{"compound": "Eu2Zn2GeSn", "space_group": "P-6m2, #187", "method": "HSE12s", "remark": "doubtful: it relaxed to a cell whose proportions differ from the given one's by over 8%", "N(E) within ~0.2 eV of EF [states/eV per atom]": 0.162, "spin polarization near EF [%]": 71.73, "Voigt–Reuss–Hill shear modulus [GPa]": 33.87, "aggregate Young's modulus Y (VRH) [GPa]": 80.54, "single-crystal elastic constant C11 [GPa]": 113.7, "single-crystal elastic constant C12 [GPa]": 24.71}
{"compound": "Au5Pd", "space_group": "P4/mmm", "method": "r2SCAN+rVV10", "N(E) within ~0.2 eV of EF [states/eV per atom]": 0.307}
{"compound": "CeNi2In", "space_group": "Fm-3m, #225", "method": "optPBE-vdW", "N(E) within ~0.2 eV of EF [states/eV per atom]": 1.506, "average Fermi velocity [10⁵ m/s]": 2.445}
{"compound": "WCo4Pt", "space_group": "F-43m, #216", "method": "WC", "N(E) within ~0.2 eV of EF [states/eV per atom]": 1.455, "spin polarization near EF [%]": -56.91, "largest on-site spin moment [Bohr magnetons]": 0.676}
{"compound": "CaSc2CSn", "space_group": "P4/mmm, #123", "method": "PBEsol", "N(E) within ~0.2 eV of EF [states/eV per atom]": 0.138}
{"compound": "La2BiAs", "space_group": "P4/mmm, #123", "method": "SCAN+rVV10", "N(E) within ~0.2 eV of EF [states/eV per atom]": 0.081}
{"compound": "Hf3WCo2Ge3", "space_group": "Amm2", "system": "on the lattice of Ti3WCo2Ge3", "method": "HSE06", "N(E) within ~0.2 eV of EF [states/eV per atom]": 0.306}
{"compound": "MnNi4", "space_group": "I4/m, #87", "experimental value": "Ni0.8Mn0.2 (alloy): ordered moment = 0.98 μB (for Mn, 96 K, in 20 kOe field, neutron diffuse scattering)", "method": "HSE12", "N(E) within ~0.2 eV of EF [states/eV per atom]": 0.250, "spin polarization near EF [%]": -21.26, "largest on-site spin moment [Bohr magnetons]": 3.967}
{"compound": "CrCo2Ge", "space_group": "P4/mmm, #123", "system": "+0.8% biaxial strain in the (110) plane", "method": "r2SCAN", "N(E) within ~0.2 eV of EF [states/eV per atom]": 0.406, "average Fermi velocity [10⁵ m/s]": 2.975, "spin polarization near EF [%]": 77.50, "largest on-site spin moment [Bohr magnetons]": 2.314, "strain energy [meV/atom]": 1.253, "average in-plane stress (tensile positive) [GPa]": 2.264}
{"compound": "PtPd3P", "space_group": "C2/m", "system": "+2% biaxial strain in the (001) plane", "method": "SCAN", "N(E) within ~0.2 eV of EF [states/eV per atom]": 0.431}
{"compound": "Ag4CuIn3", "space_group": "P3m1, #156", "system": "+1.6% biaxial strain in the (11-20) plane", "method": "optB88-vdW", "N(E) within ~0.2 eV of EF [states/eV per atom]": 0.292}
{"compound": "Zr4O2SbS", "space_group": "P-6m2, #187", "system": "on the lattice of Zr4C2SbS", "method": "HISS", "N(E) within ~0.2 eV of EF [states/eV per atom]": 0.483}
{"compound": "SrAu3Sn", "space_group": "P4/nmm, #129", "method": "GAM", "N(E) within ~0.2 eV of EF [states/eV per atom]": 0.443}
{"compound": "NaCl-type ZnSe", "system": "at 2 GPa", "method": "r2SCAN", "N(E) within ~0.2 eV of EF [states/eV per atom]": 0.266, "average Fermi velocity [10⁵ m/s]": 4.257}
{"compound": "Ti3MoAl2", "space_group": "P4/mmm, #123", "method": "WC", "N(E) within ~0.2 eV of EF [states/eV per atom]": 0.655}
{"compound": "D03 Fe3Si", "system": "-2.4% uniaxial strain along [001]", "experimental value": "unstrained Fe3Si (DO3 ordered, Fm-3m): ordered moment = 1.35 μB (for Fe, polarized neutron diffraction)", "method": "LDA (VWN)", "N(E) within ~0.2 eV of EF [states/eV per atom]": 1.054, "average Fermi velocity [10⁵ m/s]": 1.755, "spin polarization near EF [%]": 32.62, "largest on-site spin moment [Bohr magnetons]": 2.386}